Calculated properties

PET-OMAD-S (machine-learned potential) run on rhombohedral AuAg3In in R3m (remark: without LO-TO splitting) finished: highest zone-center phonon = 172 cm-1
PBEsol run on zinc-blende InAs in F-43m (remark: without LO-TO splitting) finished: highest zone-center phonon = 208 cm-1 [experiment: highest zone-centre phonon = 214.8 cm⁻¹]